Co$_6$PdPt$_3$Ni$_6$ (No. 42); PET-OMat-S (machine-learned potential); shear modulus (Hill average): 95.02 GPa; Young's modulus (Hill average): 241.9 GPa; highest zone-centre vibration of the computed cell: 259.6 cm⁻¹; energy of mixing from Co3Pt2Ni3 and Co3Pd2Ni3 in the Pmmm structure: -1.742 meV/atom; Poisson's ratio (Hill average): 0.273; longitudinal speed of sound in a polycrystal: 5.045 km/s
Sr$_3$Ru$_2$O$_7$ (No. 68), Bi substitutional on Ru, 1 in every 8 substituted; HSE12s; largest spin moment on one atom: 1.414 μB
W5RuIr4 (P4/mmm), (101) surface, 10.9 Å film; PET-OMat-S (machine-learned potential); surface energy: 3.01 J/m²
Ag$_5$Cu$_3$ (No. 123), Pb substitutional on Ag (site 2 of 3), 1 in every 20 substituted; HSE06 (remark: doubtful); density of states within about 0.4 eV of the Fermi level: 0.257 states/eV per atom
AgAuSn8 (C222); PET-OMAD-S (machine-learned potential); volume: 24.8 Å³ per atom
Sc2BiSbO8 (Cmmm); HISS; computed band gap: 3.19 eV
CsHg$_2$TlTeSe$_3$ (No. 1); PBEsol; bulk modulus: 14 GPa
Tl2PtCl5Br (I4mm), (100) face, t_film = 10.4 Å; HSE06; mean distance to the nearest neighbour: 2.562 Å; distance between the film's outermost nuclei: 10.25 Å; shortest distance between two atoms: 2.311 Å
C54 TiSi$_2$ (No. 70), W substitutional on Si, 1 in every 24 substituted; PET-OMat-S (machine-learned potential); substitution energy: 1.71 eV
NbPdZn$_2$, (110)-cut slab, film thickness ~8 Å, plane indexed on the ordered lattice, W replacing the outermost Nb atoms; PBEsol; density of states within about 0.2 eV of the Fermi level: 0.532 states/eV per atom
Pb$_4$CdS$_5$ (100) (No. 71), 4.1-Å-thick slab; HISS (remark: doubtful: the cells may differ in a second way, such as a distortion that only some of them made, so their differences needn't come from the stated change); ionization energy: 5.58 eV
TiVZn$_4$ (110) (No. 123), 3.8-Å-thick slab; PET-OMat-S (machine-learned potential); surface energy: 1.33 J/m²
Pd$_4$AuSn (100) (No. 12), 12.5-Å-thick slab; PBEsol; density of states within about 0.2 eV of the Fermi level: 0.456 states/eV per atom
Nb7Rh6 (R-3m); r2SCAN+SOC (remark: doubtful: it includes the strain energy of another functional's geometry); formation energy: -0.42 eV per atom
La2BiO5 (C2), neutral O vacancy (site 4 of 5), 32-atom cell, from the pure elements; PBEsol (remark: doubtful: a reported test of magnetic order or of stability may not show what is said of it); formation energy: 1.02 eV
Pt11Al5 (P2/m); mBEEF; density of states within about 0.4 eV of the Fermi level: 0.334 states/eV per atom
Ir$_2$AuSi$_2$ (No. 139); PET-OMAD-S (machine-learned potential) (remark: without LO-TO splitting); highest zone-center phonon: 473 cm⁻¹
V$_2$Mo$_3$Cr$_4$ (No. 164); PBEsol (remark: without LO-TO splitting); highest zone-center phonon: 292 cm⁻¹
MnRuCoGa (No. 216), Sn substitutional on Ga, 1 in every 8 substituted; r2SCAN (remark: doubtful); density of states within about 0.4 eV of the Fermi level: 0.591 states/eV per atom; spin polarisation near the Fermi level: 61.74 %; net spin moment of the cell: 26.21 μB; largest spin moment on one atom: 3.384 μB
La$_2$Pd$_3$IrSn$_4$ (No. 115), neutral La-site vacancy, 30-site supercell, all Δμ = 0 relative to the elemental phases; N12 (remark: doubtful: it includes the strain energy of another functional's geometry); formation energy: 4.33 eV
cubic CdSe (No. 216); PET-OMat-S (machine-learned potential); volume: 29.9 Å³ per atom; vs experiment: CdSe (P63mc): volume 28.05 Å³/atom (diffraction)
LaNiBi (No. 216); r2SCAN+rVV10; hole mass (harmonic mean over directions): 0.180 m_e
LaAuGaAl$_2$ (100) (No. 44), 6.5-Å-thick slab; LDA; computed band gap: 0.00 eV
Hf$_2$InN (11$\bar{2}$0) (No. 160), 9.6-Å-thick slab; r2SCAN; surface energy: 1.80 J/m²